Simulation summary

When Ti2FePd9 (space group P4/mmm) (+4.5% shear strain between [001] and [100]) is calculated with DFT (PBEsol), the calculated VBM–CBM gap is 0.00 eV.

We ran HSE06+D3(BJ) on HfTe5 (space group Cmcm) and found that its calculated VBM–CBM gap is 0.00 eV. In experiments on HfTe5 (Cmcm), the band gap is 0.01 eV (single crystal, 4.2 K, magneto-infrared Landau level spectroscopy).

We ran LAK on Ag3TlZrS4 (space group P-43m) (+1% biaxial strain in the (001) plane) and found that its calculated VBM–CBM gap is 2.25 eV.

When SnScBr5 (space group Immm) is calculated with hybrid DFT (HSE06), the calculated VBM–CBM gap is 2.64 eV.

When C8H6Se2 (space group P21/c) (on the lattice of C8H6S2) is calculated with rVV10, the calculated VBM–CBM gap is 2.07 eV.

When HgPb2S2Br2 (space group C2/m) (on the lattice of Pb2HgS2I2) is calculated with SCAN+rVV10, the calculated VBM–CBM gap is 2.45 eV.

When ZrGeO4 (space group I-4m2) is calculated with evGW0@r2SCAN, the calculated VBM–CBM gap is 5.57 eV.

When Al2Ti6O (space group P-3m1) is calculated with vdW-DF-cx, the calculated VBM–CBM gap is 0.00 eV.

When alpha-quartz SiO2 (space group P3221) (+2.4% shear strain between [11-20] and [0001]) is calculated with DFT (r2SCAN), the calculated VBM–CBM gap is 6.56 eV. Measurements on unstrained SiO2 (α-quartz, P3121) find a band gap of 8.9 eV.

We ran DFT (PBEsol) on Hg4CoY5 (space group P4/mmm) and found that its calculated VBM–CBM gap is 0.00 eV.

When ordered Ge0.5Si0.5O2 (space group I41md) (+3% biaxial strain in the (001) plane, other dimensions held) is calculated with optB88-vdW, the calculated VBM–CBM gap is 2.76 eV.

When Li2RbCsGeO4 (space group P-1) is calculated with hybrid DFT (HSE06), the calculated VBM–CBM gap is 5.48 eV.

When TiW4 (space group I4/m) is calculated with optPBE-vdW, the calculated VBM–CBM gap is 0.00 eV.

We ran DFT (r2SCAN) on RuMo3CN (space group Imm2) and found that its calculated VBM–CBM gap is 0.00 eV.

When Hf3CaSr2O9 (space group Pm) is calculated with r2SCANh, the calculated VBM–CBM gap is 5.72 eV.

We ran TASK on HfPbSe3 (space group Amm2) and found that its calculated VBM–CBM gap is 0.86 eV.

We ran DFT (LDA) on ZrHgCu2S2Te2 (space group C2) and found that its calculated VBM–CBM gap is 0.23 eV.

We ran r2SCAN+D4 on AlGa2Sb2P (space group Imm2) and found that its calculated VBM–CBM gap is 0.92 eV.

When Ga2In4PtLa (space group P4/mmm) is calculated with SCAN+rVV10, the calculated VBM–CBM gap is 0.00 eV.

When Ca3NbFe2S9 (space group P-3m1) is calculated with hybrid DFT (HSE06), the calculated VBM–CBM gap is 0.00 eV.

We ran vdW-DF3-opt2 on CaPdS2O (space group Cmcm) and found that its calculated VBM–CBM gap is 0.00 eV.

We ran hybrid DFT (HSE06) on Y3Hg2 (space group P4/mmm) (at 6 GPa) and found that its calculated VBM–CBM gap is 0.00 eV.

We ran B1WC on NaInGeS4 (space group I-4) and found that its calculated VBM–CBM gap is 3.64 eV.

We ran hybrid DFT (HSE06) on PbTi3 (space group Cmcm) and found that its calculated VBM–CBM gap is 0.00 eV.

When Bi2CuLiO2S2 (space group P-4m2) is calculated with N12-SX, the calculated VBM–CBM gap is 1.72 eV.

When AuAgCaGeS4 (space group C2) is calculated with MN12-SX, the calculated VBM–CBM gap is 1.22 eV.

We ran HSE03 on CoP2 (space group Pa-3) and found that its calculated VBM–CBM gap is 0.00 eV. In the lab, CoP2 (P21/c) shows a band gap of 0.34 eV (powder, temperature dependence of resistivity).

We ran vdW-DF-cx on Nb4Ti (space group C2/m) (-0.8% uniaxial strain along [100]) and found that its calculated VBM–CBM gap is 0.00 eV.

We ran hybrid DFT (HSE06) on Tl2S (space group P-3m1) (on the lattice of Tl2Se) and found that its calculated VBM–CBM gap is 0.75 eV. When unstrained Tl2S (R-3) is measured, the band gap is 1.2 eV.

We ran DFT (r2SCAN) on K2CaI4 (space group C2/m) and found that its calculated VBM–CBM gap is 4.04 eV.

When RuCrTi2N4 (space group P-6m2) is calculated with hybrid DFT (HSE06), the calculated VBM–CBM gap is 0.00 eV.

We ran DFT (PBEsol) on Al2ZnO4 spinel (space group Fd-3m) (+1% uniaxial strain along [110], other dimensions held) and found that its calculated VBM–CBM gap is 3.85 eV.